Calculations on orthorhombic AgCNS with r²SCAN yield a lattice constant a of 6.938 Å, a lattice constant b of 11.25 Å, a lattice constant c of 4.109 Å, a density of 3.437 g/cm³ and a mean distance to the nearest neighbour of 1.541 Å. Measurements on it find a = 7.043, b = 11.219, c = 4.083 Å (diffraction, on the paper's own axes). Measurements on AgCNS (C2/c) find a density of 3.746 g/cm³.